Simulation summary

## monoclinic Ti2NiAl5 [P2]
DFT (r2SCAN) results
volume: 15.1 Å³/atom

## orthorhombic AlBN2 [Amm2]
rVV10 results
a-axis lattice constant: 6.570 angstrom
lattice parameter b: 2.789 angstrom
c-axis lattice parameter: 15.01 angstrom
mass per unit volume: 2.383 g/cm^3
mean NN distance: 1.564 angstrom

## trigonal TiNbV2N4 [P3m1], -3% (0001) biaxial strain
DFT-PBE results
volume: 10.6 Å³/atom

## chalcopyrite silver gallium disulfide, at 1 GPa
hybrid DFT (HSE06) results
computed band gap: 2.23 eV
lab value: AgGaS2 (chalcopyrite, I-42d) at ambient pressure: band gap 2.75 eV

## Hf2TiSe6, free-standing 2D crystal
DFT-PBE results
ionization potential (IP): 5.20 eV

## monoclinic ScAl2BN4 [Pm]
optB88-vdW results
remark: doubtful: it includes the strain energy of another functional's geometry
formation enthalpy: -1.40 eV atom⁻¹

## 4H-carborundum, initial symmetry P63mc, configuration 1
DFT-PBEsol results
computed smallest direct gap: 3.234 eV
lab value: SiC (3C, F-43m): smallest direct gap 6.0 eV (298 K)

## Ge3N4 [I-43d], -2.25% biaxial strain in the (110) plane
rev-vdW-DF2 results
electron band mass: 0.22 m₀

## trigonal Ga2BP3 [P3m1]
DFT-PBEsol results
remark: doubtful
static dielectric constant ε_0: 12.0

## trigonal Fe3CoNi2 [P3m1]
BLYP results
computed band gap: 0.00 eV

## tetragonal Sr2CuO2Br2 [I4/mmm], uniaxially strained by +2.25% along [001]
r2SCAN+D3(BJ) results
near-Fermi-level density of states (DOS, window half-width ≈ 0.2 eV): 0.119 states/eV per atom
E(ε) − E(0): 0.518 meV/atom
uniaxial stress σ (positive in tension): 0.458 GPa

## tetragonal GdCuAl3 [I4mm]
MACE-MPA-0 (machine-learned potential) results
formation enthalpy: -0.46 eV atom⁻¹

## CaC2-type barium dioxide, -1.6% (100) biaxial strain
DFT-PBE results
volume: 17.3 Å³/atom
lab value: unstrained BaO2 (I4/mmm): volume 16.52 Å³/atom (diffraction)

## monoclinic TaSi3C4 [Pm], at 3 GPa
GFN1-xTB (tight binding) results
volume: 11.9 Å³/atom

## tetragonal YGaN2 [I4_1/amd]
PET-OMat-S (machine-learned potential) results
volume: 12.7 Å³/atom

## rhombohedral SiGe9 [R3m]
SevenNet-0 (machine-learned potential) results
elastic stiffness coefficient c44: 15.71 GPa
Poisson's ratio (Hill): 0.354
Vickers hardness predicted by an empirical model: 2.400 GPa
polycrystalline longitudinal elastic wave velocity v_l: 3.806 km s⁻¹
transverse sound velocity v_t of the polycrystalline aggregate: 1.808 km s⁻¹
elastic-constant Debye temperature T_D: 212.1 K

## monoclinic Pd3Ni5Si8 [Pm], -3% (010) biaxial strain
DFT-PBE results
largest Si–ligand distance in the first coordination shell: 2.731 angstrom
strain along the (010) plane normal: 4.029 %

## BaLaCuBO5 [P4bm], +3% shear strain between [001] and [100]
DFT-PBEsol results
computed band gap: 0.00 eV

## molybdomenite (lead(II) selenite), +0.8% (001) biaxial strain
rVV10 results
E(ε) − E(0): 0.713 meV/atom
mean in-plane stress (negative in compression): 0.894 GPa

## trigonal ScGaN2 [P3m1]
DFT-PBEsol results
volume: 12.8 Å³/atom

## orthorhombic CsLaAl2Ge2 [Pmm2]
DFT-PBEsol results
volume: 26.9 Å³/atom

## monoclinic Y5V2O12 [C2/m]
PBE+U results
maximum local spin moment: 0.570 μB

## Li4BN2Cl [P4/mmm]
PET-OMAD-S (machine-learned potential) results
elastic stiffness coefficient c11: 72.79 GPa
elastic stiffness coefficient c12: 34.67 GPa
elastic stiffness coefficient c13: -0.10 GPa
elastic stiffness coefficient c33: 0.36 GPa
elastic stiffness coefficient c44: 0.03 GPa

## cubic manganese gallium nitride [Pm-3m], +1% (001) biaxial strain
DFT-PBE results
mass per unit volume: 7.574 g/cm^3
mean NN distance: 2.048 angstrom
shortest Mn nearest-neighbour distance: 1.877 angstrom
largest Mn–ligand distance in the first coordination shell: 1.905 angstrom
strain along the (001) plane normal: -0.513 %